Calculated properties

Q: What does DFT-PBEsol give for IrCu11 in C2/m?
A: The elastic Debye temperature is 352.0 K.

Task: estimate the DFT-PBEsol result for ZnZrO3 in Pnma.
Answer: elastic Debye temperature 540.2 K and hole mass (harmonic mean over directions) 0.962 m_e

In experiments on YSn3 (Pm-3m) at ambient pressure, the Debye temperature is 210 K (calorimetric).
Q: What does DFT-HSE06 give for YSn3 in Cmcm (under 2 GPa)?
A: The elastic Debye temperature is 268.2 K.

Task: estimate the MACE-MPA-0 (machine-learned potential) result for InAl5As5Sb in Cm.
Answer: elastic Debye temperature 303.2 K